With r2SCAN meta-GGA, we obtain for Zr2N2O (P21/m, No. 11) (input structure in space group P-1) a calculated minimum vertical band gap of 1.921 eV.
With HSE06@PBE, we obtain for ordered Hg0.5Zn0.5S (P3m1, No. 156) (+3% strain along [11-20], no Poisson relaxation) a calculated minimum vertical band gap of 1.366 eV.
Calculations on TaNbO5 (Pmc21) with HSE06@PBE yield a calculated minimum vertical band gap of 4.591 eV.
Calculations on copper(I) tetrabromoaluminate (Cmmm, No. 65) with DFT-LDA yield a calculated minimum vertical band gap of 0.456 eV. Measurements on CuAlBr4 (P-42c) find an optical gap of 4.39 eV (powder, diffuse reflectance onset).
With GW (G0W0@PBEsol), we obtain for ellisite (Tl3AsS3) (R3m, No. 160) (pressurized to 2 GPa) a calculated minimum vertical band gap of 1.282 eV.
With HSE06@PBE, we obtain for CdHgS2 (P3m1) a calculated minimum vertical band gap of 1.141 eV.
Calculations on ordered Ta0.5Nb0.5SbO5 (Pm, No. 6) (+2.4% biaxial strain parallel to (001), zero out-of-plane strain) with DFT (PBEsol) yield a calculated minimum vertical band gap of 0.897 eV.
Calculations on spinel Y2CdSe4 with HSE06@PBE yield a calculated minimum vertical band gap of 1.476 eV.
Calculations on tetragonal silicon disulfide with HSE06@PBE yield a calculated minimum vertical band gap of 3.926 eV.
With r2SCAN meta-GGA, we obtain for Zn3SSeTe (Imm2, No. 44) a calculated minimum vertical band gap of 1.488 eV.
Calculations on villiaumite (sodium fluoride) (pressurized to 9 GPa) with GW (G0W0@PBE) yield a calculated minimum vertical band gap of 11.78 eV. In experiments on NaF (NaCl structure, Fm-3m) at ambient pressure, the band gap is 12.0 eV (approximate value).
With HSE06@PBE, we obtain for ordered K0.5Na0.5HTe (Pm, No. 6) (+3.6% strain applied along the [010] axis) a calculated minimum vertical band gap of 2.853 eV.
Calculations on SnGe2STe2 (Cm) (+2% uniaxial strain along [010], other dimensions held) with DFT-LDA yield a calculated minimum vertical band gap of 0.597 eV.
With GW (G0W0@PBEsol), we obtain for the titanium tin oxide TiSnO4 (Pnc2, No. 30) a calculated minimum vertical band gap of 4.243 eV.
With PBE+D3(BJ), we obtain for ordered Bi2S1.5Te1.5 (R3m, No. 160) (+3% equibiaxial strain in (001)) a calculated minimum vertical band gap of 0.221 eV. Measurements on unstrained Bi2S1.5Te1.5 (alloy, R-3m) find a band gap of 0.2 eV (ARPES at 10-80 K).
Calculations on the indium scandium oxide InScO3 (R32, No. 155) (applied [1-100]–[0001] shear of +2.25%) with HSEsol yield a calculated minimum vertical band gap of 4.646 eV.